PET-MAD-S 1.6 (machine-learned potential) gives Ba2Mg2SeS3 (#25) a polycrystalline shear modulus in the Voigt-Reuss-Hill approximation of 26.66 GPa, an E_VRH of 67.88 GPa, a maximum phonon frequency at Γ (simulation cell) of 339.8 1/cm, a formation energy referenced to the Pmmn phases of BaMgS2 and BaMgSe2 of -10.84 meV atom⁻¹, a Poisson's ratio νH in the Hill approximation of 0.273 and a speed of sound (longitudinal, polycrystalline) of 4.659 km/s. GGA-PBEsol gives MgHg5Se4Te2 (#156) a polycrystalline shear modulus in the Voigt-Reuss-Hill approximation of 13.04 GPa, an E_VRH of 35.73 GPa, an elastic stiffness c11 of 65.31 GPa, an elastic stiffness c12 of 40.81 GPa, an elastic stiffness c13 of 32.10 GPa and an elastic stiffness c33 of 72.25 GPa. GGA-PBEsol predicts that InGa4Sb3P2 (#44) has a polycrystalline shear modulus in the Voigt-Reuss-Hill approximation of 33.65 GPa, an E_VRH of 84.77 GPa, a maximum phonon frequency at Γ (simulation cell) of 345.6 1/cm, a formation energy referenced to the Imm2 phases of InGa4Sb5 and InGa4P5 of 45.83 meV atom⁻¹, a Poisson's ratio νH in the Hill approximation of 0.260 and a hardness (Vickers, empirical estimate) of 5.081 GPa. PET-OMAD-S (machine-learned potential) predicts that rock-salt rubidium iodide (#225) has a polycrystalline shear modulus in the Voigt-Reuss-Hill approximation of 4.97 GPa, an E_VRH of 12.95 GPa, an elastic stiffness c11 of 25.89 GPa, an elastic stiffness c12 of 3.56 GPa, an elastic stiffness c44 of 2.68 GPa and a Poisson's ratio νH in the Hill approximation of 0.304. Experimentally, RbI (Fm-3m) has a shear modulus of 5.03 GPa (NaCl structure, polycrystal, 298 K, Voigt-Reuss-Hill average of single-crystal constants, from single-crystal elastic constants), a Young's modulus of 13.04 GPa (NaCl structure, polycrystal, 298 K, Voigt-Reuss-Hill average of single-crystal constants, from single-crystal elastic constants), a C11 of 25.6 GPa (single crystal, 298 K, adiabatic), a C12 of 3.6 GPa (NaCl structure, single crystal, 4.2 K, adiabatic), a C44 of 2.78 GPa (on a single crystal) and a Poisson's ratio of 0.304 (rock salt, 295 K, Hill average of measured single-crystal constants, ultrasonic pulse). MACE-MPA-0 (machine-learned potential) predicts that Sn3CGe2 (#119) has a polycrystalline shear modulus in the Voigt-Reuss-Hill approximation of 28.50 GPa, an E_VRH of 75.39 GPa, an elastic stiffness c11 of 110.9 GPa, an elastic stiffness c12 of 39.72 GPa, an elastic stiffness c13 of 58.35 GPa and an elastic stiffness c33 of 104.2 GPa. rev-vdW-DF2 predicts that Hg2GeTe4 (I-42m) has a polycrystalline shear modulus in the Voigt-Reuss-Hill approximation of 10.46 GPa, an E_VRH of 27.50 GPa, an elastic stiffness c11 of 37.02 GPa, an elastic stiffness c12 of 14.41 GPa and an elastic stiffness c13 of 22.07 GPa. PET-OMat-S (machine-learned potential) gives CaLu2Ru (P4/mmm) a polycrystalline shear modulus in the Voigt-Reuss-Hill approximation of 25.91 GPa, an E_VRH of 65.96 GPa, an elastic stiffness c11 of 130.3 GPa, an elastic stiffness c12 of 19.38 GPa, an elastic stiffness c13 of 25.11 GPa and an elastic stiffness c33 of 59.95 GPa. GGA-PBEsol gives BaLa2SnO6 (#146) a polycrystalline shear modulus in the Voigt-Reuss-Hill approximation of 34.34 GPa, an E_VRH of 92.50 GPa, an elastic stiffness c11 of 190.6 GPa, an elastic stiffness c12 of 114.2 GPa and an elastic stiffness c13 of 70.60 GPa. PET-MAD-S 1.6 (machine-learned potential) predicts that HfVCSi (Pmn21) has a polycrystalline shear modulus in the Voigt-Reuss-Hill approximation of 99.41 GPa, an E_VRH of 245.6 GPa, a Poisson's ratio νH in the Hill approximation of 0.235, a speed of sound (longitudinal, polycrystalline) of 5.916 km/s, a polycrystalline shear wave velocity of 3.481 km/s and a Debye temperature from elastic constants of 480.7 K. GGA-PBEsol gives Li2HgSiSe4 (#82) a polycrystalline shear modulus in the Voigt-Reuss-Hill approximation of 13.51 GPa, an E_VRH of 35.94 GPa, an elastic stiffness c11 of 47.33 GPa, an elastic stiffness c12 of 25.89 GPa and an elastic stiffness c13 of 31.14 GPa. PET-MAD-S 1.6 (machine-learned potential) predicts that Be2Cd2SeTe3 (Amm2) has a polycrystalline shear modulus in the Voigt-Reuss-Hill approximation of 22.98 GPa, an E_VRH of 59.74 GPa, a Poisson's ratio νH in the Hill approximation of 0.300, a speed of sound (longitudinal, polycrystalline) of 3.844 km/s, a polycrystalline shear wave velocity of 2.056 km/s and a Debye temperature from elastic constants of 228.2 K. MACE-MPA-0 (machine-learned potential) predicts that HfPtAg (#107) has a polycrystalline shear modulus in the Voigt-Reuss-Hill approximation of 54.56 GPa, an E_VRH of 146.7 GPa, an elastic stiffness c11 of 192.3 GPa, an elastic stiffness c12 of 154.6 GPa, an elastic stiffness c13 of 113.5 GPa and an elastic stiffness c33 of 272.1 GPa. PET-OMAD-S+D3(BJ) (machine-learned potential) predicts that Li2CdSiTe4 (#121) has a polycrystalline shear modulus in the Voigt-Reuss-Hill approximation of 10.61 GPa, an E_VRH of 28.76 GPa, an elastic stiffness c11 of 45.10 GPa, an elastic stiffness c12 of 31.40 GPa, an elastic stiffness c13 of 26.29 GPa and an elastic stiffness c33 of 41.64 GPa. PET-OMat-S (machine-learned potential) predicts that Er2SbSe (#166) has a polycrystalline shear modulus in the Voigt-Reuss-Hill approximation of 33.85 GPa, an E_VRH of 86.65 GPa, an elastic stiffness c11 of 108.0 GPa, an elastic stiffness c12 of 35.08 GPa, an elastic stiffness c13 of 52.83 GPa and an elastic stiffness c33 of 93.35 GPa. MACE-MPA-0+D3(BJ) (machine-learned potential) gives AlSiO3 (#162) a polycrystalline shear modulus in the Voigt-Reuss-Hill approximation of 69.35 GPa, an E_VRH of 178.7 GPa, an elastic stiffness c11 of 342.4 GPa, an elastic stiffness c12 of 109.8 GPa, an elastic stiffness c13 of 51.52 GPa and an elastic stiffness c33 of 211.4 GPa. SevenNet-l3i5 (machine-learned potential) predicts that CaAuZn2Sn (#107) has a polycrystalline shear modulus in the Voigt-Reuss-Hill approximation of 7.78 GPa, an E_VRH of 22.24 GPa, an elastic stiffness c11 of 55.48 GPa, an elastic stiffness c12 of 45.08 GPa, an elastic stiffness c13 of 50.28 GPa and an elastic stiffness c33 of 84.70 GPa. GGA-PBEsol predicts that LuScAu2O6 (#10) has a polycrystalline shear modulus in the Voigt-Reuss-Hill approximation of 46.49 GPa, an E_VRH of 126.3 GPa, a Poisson's ratio νH in the Hill approximation of 0.358, a speed of sound (longitudinal, polycrystalline) of 4.877 km/s and a polycrystalline shear wave velocity of 2.291 km/s. MACE-MPA-0 (machine-learned potential) predicts that Pb3Si5 (#8) has a polycrystalline shear modulus in the Voigt-Reuss-Hill approximation of 15.47 GPa, an E_VRH of 41.70 GPa, a maximum phonon frequency at Γ (simulation cell) of 392.8 1/cm, a Poisson's ratio νH in the Hill approximation of 0.348, a speed of sound (longitudinal, polycrystalline) of 3.396 km/s and a polycrystalline shear wave velocity of 1.640 km/s. PET-OMat-S (machine-learned potential) gives Lu3FeSb (#221) a polycrystalline shear modulus in the Voigt-Reuss-Hill approximation of 26.42 GPa, an E_VRH of 68.28 GPa, a Poisson's ratio νH in the Hill approximation of 0.292, a speed of sound (longitudinal, polycrystalline) of 3.106 km/s, a polycrystalline shear wave velocity of 1.683 km/s and a Debye temperature from elastic constants of 191.2 K. GGA-PBEsol predicts that γ-MgH2 (Pbcn) (started as Pca21) has a polycrystalline shear modulus in the Voigt-Reuss-Hill approximation of 32.60 GPa, an E_VRH of 80.03 GPa, an E − E_rutile of -2.13 meV atom⁻¹, a Poisson's ratio νH in the Hill approximation of 0.228 and a speed of sound (longitudinal, polycrystalline) of 7.887 km/s. PET-OMat-S (machine-learned potential) gives SrSc2ZrO6 (#164) a polycrystalline shear modulus in the Voigt-Reuss-Hill approximation of 49.88 GPa, an E_VRH of 133.5 GPa, an elastic stiffness c11 of 192.7 GPa, an elastic stiffness c12 of 99.47 GPa, an elastic stiffness c13 of 107.3 GPa and an elastic stiffness c33 of 230.7 GPa. GGA-PBEsol gives YInO2S (#99) a polycrystalline shear modulus in the Voigt-Reuss-Hill approximation of 37.99 GPa, an E_VRH of 100.7 GPa, an elastic stiffness c11 of 167.2 GPa, an elastic stiffness c12 of 76.69 GPa and an elastic stiffness c13 of 53.27 GPa. GGA-PBEsol predicts that NaBa2SbO (#123) has a polycrystalline shear modulus in the Voigt-Reuss-Hill approximation of 29.59 GPa, an E_VRH of 72.38 GPa, an elastic stiffness c11 of 88.75 GPa, an elastic stiffness c12 of 24.64 GPa, an elastic stiffness c13 of 24.45 GPa and an elastic stiffness c33 of 69.96 GPa. PET-OMAD-S (machine-learned potential) predicts that Pb4Se2TeS (Cm) has a polycrystalline shear modulus in the Voigt-Reuss-Hill approximation of 23.52 GPa, an E_VRH of 60.52 GPa, a maximum phonon frequency at Γ (simulation cell) of 168.2 1/cm, a formation energy referenced to the C2/m phases of Pb2SeTe and Pb2SeS of 4.845 meV atom⁻¹, a Poisson's ratio νH in the Hill approximation of 0.286 and a speed of sound (longitudinal, polycrystalline) of 3.091 km/s.